First-principles data

crystal & symmetry & measured & theory & remark & result \\
\hline
trigonal Ba₂Cs₂P₄Zn₃ & P3̄m1, #164 & - & HSE06 & - & calculated smallest direct band-gap energy E_g,dir 0.50 eV; calculated fundamental gap including spin–orbit effects 0.48 eV \\
La3CuSiS7 & P63 & - & HSE06 & - & calculated smallest direct band-gap energy E_g,dir 2.83 eV; mass per unit volume 4.51 g/cc; energy above the convex hull of competing phases -53 meV per atom \\
orthorhombic Br₃ErTb & Pbam, #55 & - & HSE06 & 4f levels left out & calculated smallest direct band-gap energy E_g,dir 1.29 eV \\
monoclinic ordered LiSrSb₀.₇₅As₀.₂₅ & Pm, #6 & - & HSE06 & - & calculated smallest direct band-gap energy E_g,dir 1.31 eV; calculated fundamental gap including spin–orbit effects 1.15 eV \\
Co8Mn7CrS16 & P2 & - & HSE06 & - & calculated smallest direct band-gap energy E_g,dir 1.31 eV \\
CsSbSe2 & P21/c & - & HSE06 & - & calculated smallest direct band-gap energy E_g,dir 2.33 eV; calculated fundamental gap including spin–orbit effects 2.26 eV \\
triclinic Br₂Ca₂ClFILi & P1̄, #2 & - & HSE06 & - & calculated smallest direct band-gap energy E_g,dir 5.76 eV \\
trigonal AlGaS₃ & P321, #150 & - & r2SCAN+rVV10 & - & calculated smallest direct band-gap energy E_g,dir 2.30 eV \\
cubic perovskite CuLaO₃ & - & - & HSE06 & - & calculated smallest direct band-gap energy E_g,dir 2.30 eV; mass per unit volume 7.39 g/cc; energy above the convex hull of competing phases 101 meV per atom \\
CsTaAs2 & C2/c & - & HSE06 & - & calculated smallest direct band-gap energy E_g,dir 0.25 eV \\
monoclinic CaHf₂S₆Sn & P2₁/m, #11 & - & HSE06 & - & calculated smallest direct band-gap energy E_g,dir 1.63 eV \\
monoclinic O₃TeTl₂ & P2₁/c, #14 & - & r2SCAN & - & calculated smallest direct band-gap energy E_g,dir 2.84 eV \\
titanite-type CaO₅Si₂ & C2/c, #15 & - & HSE06 & - & calculated smallest direct band-gap energy E_g,dir 7.18 eV \\
monoclinic Hg₂P₂Se₆ & C2/c, #15 & - & r2SCAN+U+rVV10 & - & calculated smallest direct band-gap energy E_g,dir 1.61 eV \\
trigonal Br₁₂Ge₃Sc₂ & P3̄, #147 & - & HSE06 & - & calculated smallest direct band-gap energy E_g,dir 3.06 eV; calculated fundamental gap including spin–orbit effects 2.85 eV \\
orthorhombic Cd₂ClF₄H₄N & Pmmn, #59 & - & r2SCAN & - & calculated smallest direct band-gap energy E_g,dir 3.10 eV; calculated fundamental gap including spin–orbit effects 3.10 eV \\
tetragonal AlAs₂Cs₂Li & P4̄m2, #115 & - & HSE06 & - & calculated smallest direct band-gap energy E_g,dir 1.14 eV; calculated fundamental gap including spin–orbit effects 1.02 eV \\
rhombohedral O₃PbTc & R3̄c, #167 & - & HSE06 & - & calculated smallest direct band-gap energy E_g,dir 2.59 eV \\
monoclinic CuLiMgO₄Si & Pc, #7 & - & HSE06 & - & calculated smallest direct band-gap energy E_g,dir 3.07 eV \\
orthorhombic Ba₂O₅Y₂ & Pnma, #62 & - & HSE06 & - & calculated smallest direct band-gap energy E_g,dir 4.05 eV \\
rhombohedral Cs₃Pd₂ & R3̄, #148 & - & r2SCAN & - & calculated smallest direct band-gap energy E_g,dir 0.41 eV \\
3R-CuO₂Sc & - & optical gap = 3.88 eV (3-layer polytype, powder, UV-vis absorption spectra) & HSE06 & - & calculated smallest direct band-gap energy E_g,dir 3.68 eV; mass per unit volume 4.56 g/cc; energy above the convex hull of competing phases -13 meV per atom \\
orthorhombic CsGaO₆Ti₂ & Immm, #71 & - & HSE06 & - & calculated smallest direct band-gap energy E_g,dir 4.73 eV \\
GdScO2 & R-3m & - & HSE06 & - & calculated smallest direct band-gap energy E_g,dir 0.84 eV \\
hexagonal LaMoS₁₄Ta₃W₃ & P6̄, #174 & - & HSE06 & - & calculated smallest direct band-gap energy E_g,dir 1.92 eV; calculated fundamental gap including spin–orbit effects 1.47 eV \\
stannite CuInSe₄Zn₂ & - & - & HSE06 & - & calculated smallest direct band-gap energy E_g,dir 1.44 eV; calculated fundamental gap including spin–orbit effects 1.34 eV; mass per unit volume 5.40 g/cc; energy above the convex hull of competing phases 4 meV per atom \\
BaLuHO2 & Imma & - & HSEsol & - & calculated smallest direct band-gap energy E_g,dir 4.64 eV; mass per unit volume 7.55 g/cc; energy above the convex hull of competing phases 59 meV per atom \\
triclinic CsGaH₃ & P1̄, #2 & - & HSE06 & - & calculated smallest direct band-gap energy E_g,dir 4.21 eV \\
orthorhombic BeMgTe₂ & Pna2₁, #33 & - & HSE06 & - & calculated smallest direct band-gap energy E_g,dir 3.26 eV; calculated fundamental gap including spin–orbit effects 2.98 eV \\
CeSiO4 & I41/amd & - & HSE06 & - & calculated smallest direct band-gap energy E_g,dir 3.23 eV; calculated fundamental gap including spin–orbit effects 3.09 eV \\
tetragonal AgCuGaInSe₄ & I4̄, #82 & - & HSE06 & - & calculated smallest direct band-gap energy E_g,dir 1.03 eV \\
antifluorite Ca₂Sn & - & Ca2Sn (Pnma): band gap = 0.9 eV (298 K, from conductivity slope or optical absorption edge, not stated which) & HSE06 & - & calculated smallest direct band-gap energy E_g,dir 1.20 eV; calculated fundamental gap including spin–orbit effects 0.93 eV \\